Within r2SCAN, Cr5Ir (space group P4/mmm, #123) (under biaxial strain of -1% in the (100) plane) (remark: doubtful) is found to have a c-axis length of 8.963 Å, a calculated density of 9.601 g/cc, an average nearest-neighbour interatomic distance of 2.543 Å, a shortest Ir–X distance (X in the first shell) of 2.634 Å, a maximum distance from Ir to its first-shell neighbors of 3.010 Å and a relative change in the (100) interplanar spacing of 0.495 %. Within PBEsol, Pu3Al (space group P4mm, #99) (remark: doubtful) is found to have a c-axis length of 3.757 Å. Within HSE06, La2CdPtO6 (space group R-3, #148) (+2.4% [1-100] uniaxial strain) is found to have a c-axis length of 13.55 Å, a calculated density of 8.190 g/cc, an average nearest-neighbour interatomic distance of 2.106 Å, a shortest La–X distance (X in the first shell) of 2.353 Å, a maximum distance from La to its first-shell neighbors of 2.706 Å and an average lateral strain of -0.906 %. Experimentally, unstrained Bi2Se3 (hexagonal, R-3m) has a density of 7.5 g/cm³ (298 K). Within r2SCAN, Bi2Se3 (space group P31c) (+1% biaxial strain in the (10-10) plane) is found to have a c-axis length of 7.545 Å, a calculated density of 6.961 g/cc, an average nearest-neighbour interatomic distance of 2.703 Å, a shortest Se–X distance (X in the first shell) of 2.675 Å, a maximum distance from Se to its first-shell neighbors of 3.097 Å and a relative change in the (10-10) interplanar spacing of -0.664 %. LiZn2GaS4 (space group I-42m) (-1.6% biaxial strain in the (100) plane) was studied in HSE06, where its c-axis length equals 10.44 Å, its calculated density equals 3.553 g/cc, its average nearest-neighbour interatomic distance equals 2.306 Å, its shortest S–X distance (X in the first shell) equals 2.275 Å, its maximum distance from S to its first-shell neighbors equals 2.387 Å and its relative change in the (100) interplanar spacing equals 1.736 %. CaPdP (space group P63/mmc) (+1% biaxial strain in the (10-10) plane) was studied in r2SCAN, where its c-axis length equals 8.468 Å, its calculated density equals 4.859 g/cc, its average nearest-neighbour interatomic distance equals 2.608 Å, its shortest Ca–X distance (X in the first shell) equals 3.138 Å, its maximum distance from Ca to its first-shell neighbors equals 3.173 Å and its relative change in the (10-10) interplanar spacing equals -0.693 %. Within r2SCAN, TiMoTaO6 (space group P-31c, #163) (-3% [11-20] uniaxial strain) is found to have a c-axis length of 9.019 Å, a calculated density of 6.942 g/cc, an average nearest-neighbour interatomic distance of 1.978 Å, a shortest Ta–X distance (X in the first shell) of 1.974 Å, a maximum distance from Ta to its first-shell neighbors of 1.993 Å and an average lateral strain of 1.143 %. In experiments on unstrained MgTe (wurtzite, P63mc), the density is 3.85 g/cm³. Within HSE06, magnesium telluride (space group P4_2/mnm, #136) (+1% [100] uniaxial strain) is found to have a c-axis length of 4.620 Å, a calculated density of 3.585 g/cc, an average nearest-neighbour interatomic distance of 2.780 Å, a shortest Mg–X distance (X in the first shell) of 2.780 Å, a maximum distance from Mg to its first-shell neighbors of 2.817 Å and an average lateral strain of -0.478 %. Within r2SCAN+rVV10, Mg2Ge2Se3Te3 (space group Cm, #8) (under biaxial strain of +2% in the (001) plane) (remark: doubtful: the cell's symmetry or starting geometry may have kept it from a lower structure) is found to have a c-axis length of 7.296 Å, a calculated density of 5.123 g/cc, an average nearest-neighbour interatomic distance of 2.665 Å, a shortest Se–X distance (X in the first shell) of 2.585 Å, a maximum distance from Se to its first-shell neighbors of 3.257 Å and a relative change in the (001) interplanar spacing of -5.374 %. Measurements on unstrained NaZn4As3 (R-3m) find a = 4.169, c = 32.86 Å (200 K, diffraction). Within HSE06, NaZn4As3 (space group R-3m) (+1.6% uniaxial strain along [11-20]) is found to have a c-axis length of 32.84 Å, a calculated density of 5.097 g/cc, an average nearest-neighbour interatomic distance of 2.554 Å, a shortest Zn–X distance (X in the first shell) of 2.452 Å, a maximum distance from Zn to its first-shell neighbors of 2.647 Å and an average lateral strain of -0.399 %. In experiments on unstrained Fe3Sn (P63/mmc), a = 5.462, c = 4.354 Å (powder X-ray diffraction). Fe3Sn (space group P6_3/mmc, #194) (under biaxial strain of +1% in the (10-10) plane) was studied in PBEsol, where its c-axis length equals 4.296 Å, its calculated density equals 8.919 g/cc, its average nearest-neighbour interatomic distance equals 2.493 Å, its shortest Fe–X distance (X in the first shell) equals 2.435 Å, its maximum distance from Fe to its first-shell neighbors equals 2.954 Å and its relative change in the (10-10) interplanar spacing equals -0.943 %. Hf4MnCu (space group P4/mmm, #123) (+0.5% [100] uniaxial strain) was studied in PBEsol, where its c-axis length equals 10.65 Å, its calculated density equals 12.99 g/cc, its average nearest-neighbour interatomic distance equals 2.761 Å, its shortest Cu–X distance (X in the first shell) equals 2.813 Å, its maximum distance from Cu to its first-shell neighbors equals 3.169 Å and its average lateral strain equals -0.158 %. Ba2SnO2Te2 (space group P2_1/m, #11) was studied in r2SCAN (remark: doubtful: two programs disagree under PBEsol), where its c-axis length equals 10.16 Å and its ∠(a, c) of the conventional cell equals 105.5 °. Measurements on unstrained PtCu (L1_1 (rhombohedral, ordered), R-3m) find a = 2.7, c = 12.9 Å. Measurements on unstrained PtCu (hongshiite, R-3m) find a density of 15.75 g/cm³. Within r2SCAN, L11 PtCu (space group R-3m) (+1.6% biaxial strain in the (10-10) plane) is found to have a c-axis length of 13.01 Å, a calculated density of 15.45 g/cc, an average nearest-neighbour interatomic distance of 2.677 Å, a shortest Pt–X distance (X in the first shell) of 2.677 Å, a maximum distance from Pt to its first-shell neighbors of 2.761 Å and a relative change in the (10-10) interplanar spacing of -1.319 %. Within PBEsol, CoNi5Cu4 (space group P4/mmm, #123) (-2.4% [100] uniaxial strain) is found to have a c-axis length of 17.86 Å, a calculated density of 9.490 g/cc, an average nearest-neighbour interatomic distance of 2.410 Å, a shortest Ni–X distance (X in the first shell) of 2.410 Å, a maximum distance from Ni to its first-shell neighbors of 2.514 Å and an average lateral strain of 0.752 %. Within PBEsol, LaFe2Ga (space group P6_3/mmc, #194) (remark: doubtful) is found to have a c-axis length of 9.737 Å. When unstrained AgCu (amorphous) is measured, the density is 9.75 g/cm³ (metallic glass). Within r2SCAN, AgCu (space group P4/mmm, #123) (-1% [100] uniaxial strain) is found to have a c-axis length of 3.702 Å, a calculated density of 9.879 g/cc, an average nearest-neighbour interatomic distance of 2.705 Å, a shortest Cu–X distance (X in the first shell) of 2.705 Å, a maximum distance from Cu to its first-shell neighbors of 2.798 Å and an average lateral strain of 0.430 %. When unstrained Lu (P63/mmc) is measured, a = 3.505, c = 5.549 Å. When unstrained Lu (hcp, P63/mmc) is measured, the density is 9.74 g/cm³ (298 K). Lu (space group P63/mmc) (-1.5% uniaxial strain along [11-20]) was studied in r2SCAN, where its c-axis length equals 5.462 Å, its calculated density equals 10.10 g/cc, its average nearest-neighbour interatomic distance equals 3.393 Å, its shortest Lu–X distance (X in the first shell) equals 3.393 Å, its maximum distance from Lu to its first-shell neighbors equals 3.504 Å and its average lateral strain equals 0.344 %. In the lab, unstrained La3TiSb5 (P63/mcm) shows c = 6.278 Å (295 K, powder X-ray diffraction). Within r2SCAN, La3TiSb5 (space group P63/mcm) (-2% uniaxial strain along [11-20]) is found to have a c-axis length of 6.340 Å, a calculated density of 7.100 g/cc, an average nearest-neighbour interatomic distance of 3.037 Å, a shortest Sb–X distance (X in the first shell) of 2.840 Å and a maximum distance from Sb to its first-shell neighbors of 3.577 Å. Within PBEsol, FeTi2Si2 (space group P4/mbm, #127) (under biaxial strain of +1% in the (100) plane) is found to have a c-axis length of 3.819 Å, a calculated density of 5.019 g/cc, an average nearest-neighbour interatomic distance of 2.391 Å, a shortest Ti–X distance (X in the first shell) of 2.513 Å, a maximum distance from Ti to its first-shell neighbors of 3.169 Å and a relative change in the (100) interplanar spacing of -0.896 %. Ti2TaVN2 (space group P4mm, #99) (under biaxial strain of -1.5% in the (100) plane) was studied in r2SCAN, where its c-axis length equals 7.361 Å, its calculated density equals 8.382 g/cc, its average nearest-neighbour interatomic distance equals 1.994 Å, its shortest Ta–X distance (X in the first shell) equals 2.074 Å, its maximum distance from Ta to its first-shell neighbors equals 2.074 Å and its relative change in the (100) interplanar spacing equals 1.383 %. TiPdNiAl (space group P-6m2) (+2% biaxial strain in the (10-10) plane) was studied in r2SCAN, where its c-axis length equals 8.135 Å, its calculated density equals 6.740 g/cc, its average nearest-neighbour interatomic distance equals 2.488 Å, its shortest Ti–X distance (X in the first shell) equals 2.637 Å, its maximum distance from Ti to its first-shell neighbors equals 3.009 Å and its relative change in the (10-10) interplanar spacing equals -1.757 %. Experimentally, KErO2 (R-3m) has a = 3.43, c = 18.58 Å. KErO2 (space group R-3m, #166) was studied in PBEsol, where its c-axis length equals 18.38 Å. InAu2Sb (space group P4/mmm, #123) (+0.5% [100] uniaxial strain) was studied in r2SCAN, where its c-axis length equals 5.721 Å, its calculated density equals 11.36 g/cc, its average nearest-neighbour interatomic distance equals 2.838 Å, its shortest Au–X distance (X in the first shell) equals 2.838 Å, its maximum distance from Au to its first-shell neighbors equals 2.861 Å and its average lateral strain equals -0.209 %.